Simulation summary

Calculations on Ga$_2$Co [P4/mmm, tetragonal] with PET-OMat-S (machine-learned potential) yield a bulk modulus of 112 GPa.
Calculations on Nb2W3C2N3 [P-6m2] (+2% biaxial strain in the (0001) plane, other dimensions held) with r²SCAN (remark: doubtful) yield an energy relative to the unstrained cell of 21.92 meV/atom.
Calculations on Fe2Co2PdNi3 [Pmm2] (+1% biaxial strain in the (001) plane) with PBEsol yield a volume of 11.3 Å³/atom.
Calculations on SnGe$_5$C$_2$ [P3m1, trigonal] with r2SCAN+rVV10 yield a volume of 19.7 Å³/atom.
Calculations on ZrTaTi2Si4 [Pmm2] (at 9 GPa) with revTPSS yield a calculated band gap of 0.00 eV.
Calculations on Fe$_4$Bi$_2$O$_9$ [P2$_1$/c, monoclinic] with r²SCAN yield a net magnetic moment of 0.00 μB/atom.
With WC, we obtain for GaScYN$_3$ [Imm2, orthorhombic] a mean electron effective mass of 0.35 m_e.
Calculations on magnetite (Fe3O4) [Fd-3m] with PBE yield a formation energy of -1.28 eV/atom. As measured, Fe3O4 (Fd-3m) has a formation enthalpy of -1.655 eV/atom (magnetite, 298 K).
Calculations on Hf4Sn2SiGeO16 [P-4m2] (+1.6% uniaxial strain along [110], other dimensions held) with r²SCAN yield a mean distance to the nearest neighbour of 1.865 Å, a shortest distance from Ge to its first shell of neighbours of 1.762 Å and a longest distance from Ge to its first shell of neighbours of 1.762 Å.
Calculations on CdMnTe2 [I-42d] with RPBE yield a net magnetic moment of 0.00 μB/atom.
Calculations on AuCu3-type In$_3$Sc with LDA+U yield a volume of 21.3 Å³/atom. As measured, In3Sc (Pm-3m) has a volume of 22.18 Å³/atom (diffraction).
Calculations on α-Sr2VO4 [I4/mmm] with PBEsol (remark: doubtful) yield a density of states within about 0.4 eV of the Fermi level of 0.406 states/eV per atom.
With PBE+D3(BJ), we obtain for Zn$_3$MgS$_2$Se$_2$ [P3m1, trigonal] (P = 8 GPa) a hole mass (harmonic mean over directions) of 0.367 m_e.
With PBEsol, we obtain for manganese(II,III) oxide [Fd$\bar{3}$m, cubic] a net magnetic moment of 1.29 μB/atom. When Mn3O4 (body-centred tetragonal, I41/amd) is measured, the saturation moment per atom is 0.264 μB (0 K).
With PBEsol, we obtain for tetragonal VPbO$_3$ (spin-restricted) a volume of 11.4 Å³/atom. Experimentally, VPbO3 (P4mm) has a volume of 13.53 Å³/atom (300 K, diffraction).
With HSE06@PBE, we obtain for monoclinic HfO2 [P21/c] (-1.2% biaxial strain in the (001) plane) a calculated smallest direct gap of 6.039 eV. When unstrained HfO2 (monoclinic, P21/c) is measured, the smallest direct gap is 5.61 eV (powder, 300 K, diffuse reflectance).
With HSE06, we obtain for beta-sodium disulfide [P6$_3$/mmc, hexagonal] (ε_[0001] = -1%, uniaxial) a calculated smallest direct gap of 2.413 eV.
With PBE+D3, we obtain for Cu$_2$Pb [I4/mmm, tetragonal] (remark: doubtful: it includes the strain energy of another functional's geometry) a formation energy of 0.25 eV/atom.
With LAK, we obtain for Si2GeO6 [C2] (+2.25% biaxial strain in the (001) plane) a calculated smallest direct gap of 5.405 eV.
Calculations on PbCdTe2 [R-3m] (-0.75% biaxial strain in the (0001) plane) with PBE (remark: doubtful) yield a density of states within about 0.2 eV of the Fermi level of 0.116 states/eV per atom.
With HSE06+D3(BJ), we obtain for α-beryllium sulfate (-3% strain along the [110] axis, no transverse cell relaxation) a calculated band gap of 9.10 eV.
Calculations on W$_3$NbC$_4$ [Imm2, orthorhombic] ((100) biaxial strain, ε = +3%) with PBE yield a volume of 11.3 Å³/atom.
Calculations on cubic thorium dioxide ((001) biaxial strain, ε = +2%) with r2SCAN+D3(BJ)-ATM yield a hole mass (harmonic mean over directions) of 1.278 m_e, an energy relative to the unstrained cell of 14.89 meV/atom and a mean in-plane stress, positive in tension of 8.016 GPa.
With PBE, we obtain for cubic perovskite lanthanum aluminate ((111) biaxial strain, ε = -1.2%) a calculated smallest direct gap of 3.605 eV. Measurements on unstrained LaAlO3 (R-3c) find a band gap of 5.6 eV (single crystal, optical measurement).
With PBE, we obtain for cubic BaF2 [Fm-3m] a density of 4.796 g/cm³. Experimentally, BaF2 (Fm-3m) has a density of 4.89 g/cm³ (undoped).
With r2SCAN+rVV10, we obtain for Ge2ZrTiO6 [Amm2] (remark: doubtful) a hole mass (harmonic mean over directions) of 0.684 m_e.
Calculations on YScN$_2$ [P4/mmm, tetragonal] with PBEsol yield an elastic constant C44 of 141.2 GPa.
With PBE+U, we obtain for CsVSe2O8 [P321] a volume of 18.9 Å³/atom.
With rev-vdW-DF2, we obtain for Ge$_2$SbGaTe$_5$ [P3m1, trigonal] ((0001) biaxial strain, ε = +1.6%) a volume of 28.8 Å³/atom.
With PBE, we obtain for cubic ZrO2 [Fm-3m] a calculated smallest direct gap of 3.778 eV. In the lab, ZrO2 (monoclinic, P21/c) shows a smallest direct gap of 5.3 eV (electron energy loss spectroscopy).
Calculations on Mg2TiGeO6 [R3] with LAK yield a formation energy of -2.83 eV/atom.
With WC, we obtain for a sheet of PtS2 an ionization energy of 6.35 eV.